Calculated properties

GAM gives SnC in R3m a volume of 16.6 Å³ per atom.
DFT (PBEsol) predicts that Sc5Sb3S in P63/mcm has a volume of 20.6 Å³ per atom.
PET-MAD-S 1.6 (machine-learned potential) predicts that Pb2CdSnSe4 in R3m has a volume of 27.3 Å³ per atom.
SevenNet-0 (machine-learned potential) gives L12 FePt3 in Pm-3m (remark: not the ground state) a volume of 14.6 Å³ per atom. Experiment gives it a volume of 14.42 Å³/atom (diffraction).
DFT (PBEsol) gives Ba2PbS3 in P-3m1 a volume of 29.7 Å³ per atom.
PET-MAD-S 1.6 (machine-learned potential) gives TiInSn in Cmcm a volume of 20.7 Å³ per atom.
DFT (PBEsol) gives Sc2RhCoGa4 in Amm2 a volume of 15.8 Å³ per atom.
r²SCAN+D3(BJ) predicts that ordered InSe0.5S0.5 in R3m has a volume of 28.0 Å³ per atom.
rev-vdW-DF2 predicts that Ba2Pd2Al in Fdd2 has a volume of 27.2 Å³ per atom.
optB88-vdW predicts that PtPdNi2SiGe3 in Pm has a volume of 15.3 Å³ per atom.
r²SCAN+rVV10 gives Ga5N4Sb in R3m (+0.5% biaxial strain in the (0001) plane) a volume of 14.6 Å³ per atom.
DFT (r2SCAN) gives Cs4IrS4 in C2/m (+1.5% uniaxial strain along [100]) (remark: not the ground state) a volume of 35.9 Å³ per atom.
r²SCAN+rVV10 gives ZrMoSi in Pnma a volume of 16.8 Å³ per atom.
MACE-MPA-0 (machine-learned potential) predicts that Ge3SeTe2 in Pmmn (-1% biaxial strain in the (100) plane) has a volume of 25.6 Å³ per atom.
MACE-MPA-0 (machine-learned potential) gives HfMo7 in P4/mmm a volume of 16.3 Å³ per atom.
DFT (PBEsol) predicts that CaAg2Ga3 in P6/mmm has a volume of 18.8 Å³ per atom.
PET-OMat-S (machine-learned potential) predicts that ordered Sn0.4Ge0.6Se0.4Te0.6 in Imm2 (+1.5% uniaxial strain along [001]) has a volume of 28.8 Å³ per atom.
SevenNet-l3i5 (machine-learned potential) predicts that Sc2S2Te in Immm has a volume of 25.4 Å³ per atom.
DFT (PBEsol) predicts that ordered ZnS0.2Se0.6Te0.2 in R3m has a volume of 18.7 Å³ per atom.
rVV10 predicts that C2H4N2Te2 in P21/c has a volume of 15.9 Å³ per atom.
HSEsol predicts that CuAl8 in I4/mmm has a volume of 15.5 Å³ per atom.
DFT (PBEsol) predicts that Mn2Ni3Au3 in Pmmm has a volume of 13.5 Å³ per atom.
GFN1-xTB (tight binding) gives Ga5Al3As8 in Cm a volume of 23.1 Å³ per atom.
hybrid DFT (HSE06) gives Ti2FeRuCo2Al2 in P-4m2 a volume of 12.3 Å³ per atom.